{"formula": "Rb2CaSe2O8", "sg": "R-3m", "case": "-2.25% biaxial strain in the (0001) plane", "xc": "PBEsol", "electron band mass [m₀]": 0.50}
{"formula": "InCl₃", "case": "two-dimensional crystal, same cell size and shape as InBr₃", "xc": "HSEsol", "ionization potential [eV]": 9.2}
{"formula": "BaAs₂Nb₂O₉", "sg": "I4/mmm", "xc": "HSE06+D3(BJ)", "calculated Eg [eV]": 2.3}
{"formula": "Mg₂Ni₂Al", "sg": "Immm", "xc": "MACE-MPA-0 (machine-learned potential)", "lowest ω_opt(Γ) (< 0 if imaginary) [cm-1]": 129.4}
{"formula": "Nb₄GaC₃", "sg": "P6₃/mmc", "case": "+0.8% equibiaxial strain in (0001)", "xc": "r²SCAN", "lattice constant a [Å]": 3.178, "c-axis length [Å]": 23.77, "crystal density [g/cc]": 7.623, "⟨dNN⟩ [Å]": 2.284, "shortest Nb nearest-neighbour distance [Å]": 2.173, "d_max from Nb to its first coordination shell [Å]": 2.268}
{"formula": "RbNbH₆", "sg": "Pmmm", "case": "at 2.5 gigapascals", "xc": "optB88-vdW", "density of electronic states g(E) within roughly 0.2 eV on either side of the Fermi level [states/eV per atom]": 0.332}
{"formula": "Sr₆AgIn", "sg": "I4/mmm", "case": "-1.5% uniaxial deformation along [110]", "xc": "MACE-MPA-0 (machine-learned potential)", "E_strain [meV atom⁻¹]": 0.854, "uniaxial tensile stress (negative in compression) [GPa]": -0.428}
{"formula": "K2InGaTe4", "sg": "I-4", "case": "I-4 order with 100% unlike pairs", "xc": "HSE06", "lattice constant a [Å]": 7.954, "c-axis length [Å]": 9.922, "crystal density [g/cc]": 4.091, "⟨dNN⟩ [Å]": 2.869}
{"formula": "MgCu7S5Se3", "sg": "P3m1", "case": "+1.5% biaxial strain in the (0001) plane", "xc": "r²SCAN", "(0001) out-of-plane strain [%]": -1.585}
{"formula": "Mg₃Y₄Sn", "sg": "R-3m", "xc": "MACE-MPA-0 (machine-learned potential)", "mean atomic volume [Å^3/atom]": 27}
{"formula": "PbZnTe2", "sg": "R3m", "xc": "rVV10", "E_form [eV per atom]": -0.2}
{"formula": "NbRu₅Al₄", "sg": "P4/mmm", "case": "at 1.5 gigapascals", "xc": "LDA", "density of electronic states g(E) within roughly 0.2 eV on either side of the Fermi level [states/eV per atom]": 0.623}
{"formula": "antiperovskite Ca₃SnO", "case": "-0.75% equibiaxial strain in (110)", "xc": "PBE0", "calculated Eg [eV]": 1.0}
{"formula": "Ti4Co2AgIn4", "sg": "P2/m", "case": "+2.4% biaxial strain in the (001) plane", "xc": "v2-sregTM", "remark": "doubtful: the average over energy may be far from the value at the Fermi level itself, and can even change the other way", "density of electronic states g(E) within roughly 0.4 eV on either side of the Fermi level [states/eV per atom]": 0.705}
{"formula": "Ni₃In", "sg": "P6₃/mmc", "case": "at 16 gigapascals", "lab value": "Ni3In (P63/mmc) at ambient pressure: band gap = 0 eV (a metal, no gap)", "xc": "HSE12s", "calculated Eg [eV]": 0.0}
{"formula": "W₂CoPtNi₂", "sg": "P4mm", "xc": "r²SCAN", "remark": "doubtful", "E_form [eV per atom]": 0.1}